Calculated properties

crystal	symmetry	case	observed	theory	remark	result
InBi3Sb4O12	P1	-	-	GGA-PBEsol	-	average volume per atom 16.8 Å³ per atom
InSn	P4/mmm	-	-	optB88-vdW	-	softest optical mode frequency at q = 0 (negative if unstable) 19.84 1/cm
V3Ru	Immm	-	-	optB88-vdW	-	heat of formation -0.30 eV atom⁻¹
YCuSTe	R-3m	-	-	r2SCAN meta-GGA	-	hole effective mass (harmonic mean over directions) 0.586 m₀
Ba2RuBO6	Fm-3m	-	-	GGA-PBEsol	not the ground state; doubtful	heat of formation -1.71 eV atom⁻¹
YIn2S3	P-3m1	-	-	r2SCAN meta-GGA	-	average volume per atom 24.7 Å³ per atom
Rb3BAs2	C2/c	sheared by +5.4% between the [001] and [010] axes	-	SevenNet-0 (machine-learned potential)	doubtful: it relaxed to a cell whose proportions differ from the given one's by over 8%	strain-induced change in total energy 1.735 meV atom⁻¹; shear stress τ 0.280 GPa
Mg2SiO4	Fd-3m	-	Mg2SiO4 (forsterite): refractive index 1.67 (at 589 nm, single value for birefringent crystal); Mg2SiO4 (forsterite, Pnma): size of the birefringence 0.035 (at 589 nm, gamma minus alpha)	GGA-PBEsol	-	softest optical mode frequency at q = 0 (negative if unstable) 198.9 1/cm; average high-frequency dielectric constant 3.112; directionally averaged long-wavelength refractive index 1.764; optical anisotropy Δn (n_e − n_o) 0.000
Sr2HgI4	R-3m	-	-	DFT-LDA	-	effective mass of electrons 0.65 m₀
ordered Pd4Sn0.5Ge0.5	C2/m	-	-	rVV10	doubtful: it includes the strain energy of another functional's geometry	heat of formation -0.22 eV atom⁻¹
Hf2Pt2ZnHg	C2/m	+1.6% biaxial strain in the (001) plane	-	SevenNet-l3i5 (machine-learned potential)	without LO-TO splitting	ω_max(Γ) 219 1/cm
Ir2CdAl	Cmmm	-	-	GGA-PBEsol	-	theoretical band-gap energy 0.00 eV
NbWRhCu	Pmm2	-	-	r2SCAN+SOC	-	average volume per atom 14.7 Å³ per atom
CdO	P42/mnm	-	CdO (rocksalt, Fm-3m): highest zone-centre phonon 262 cm⁻¹ (infrared measurements)	PET-OMAD-S (machine-learned potential)	without LO-TO splitting	ω_max(Γ) 475 1/cm
BeSe	P4/nmm	-	BeSe (F-43m): band gap 4.0 eV	LDA (VWN)	-	theoretical band-gap energy 2.51 eV
NbW2Mo9	Immm	-	-	r2SCAN meta-GGA	-	longest W–X distance (X = first-shell neighbor) 2.752 Å
CGe3Si8	P3m1	-	-	PET-OMAD-S (machine-learned potential)	-	Voigt–Reuss–Hill shear modulus 48.25 GPa; Young's modulus (Voigt–Reuss–Hill average) 122.7 GPa; stiffness matrix element C11 152.2 GPa; stiffness matrix element C12 57.59 GPa; stiffness matrix element C13 49.26 GPa; stiffness matrix element C33 191.4 GPa
ordered Rb2S0.5Se0.5	P4/mmm	-0.5% (001) biaxial strain	-	WC	-	strain-induced change in total energy 0.240 meV atom⁻¹; mean in-plane stress σ_∥ (positive = tensile) -0.160 GPa
Li2CdGeSe2Te2	C2	-	-	SevenNet-l3i5 (machine-learned potential)	-	Voigt–Reuss–Hill shear modulus 10.50 GPa; Young's modulus (Voigt–Reuss–Hill average) 27.95 GPa; Poisson's ratio from the Hill-averaged bulk and shear moduli 0.331; polycrystalline P-wave velocity 3.050 km/s; polycrystalline shear wave velocity 1.534 km/s; Debye temperature Θ_D from the average sound velocity 167.7 K
Ca2La4Sn2AsN	I4/mmm	-	-	HSE06 hybrid DFT	-	heat of formation -0.95 eV atom⁻¹
AlIn3AsSb3	Cm	-	-	r2SCAN meta-GGA	-	average distance from In to its 4 nearest neighbors 2.787 Å; average distance from Al to its 4 nearest neighbors 2.631 Å
Zr2Cu4ZnAl	P-3m1	-	-	HSE06 hybrid DFT	-	average volume per atom 15.4 Å³ per atom
ScTiZn4Al2	P4/mmm	-	-	r2SCAN+rVV10	-	average volume per atom 15.4 Å³ per atom
CdHfN2	R-3m	on the lattice of MgHfN2	-	GAM	-	softest optical mode frequency at q = 0 (negative if unstable) 96.35 1/cm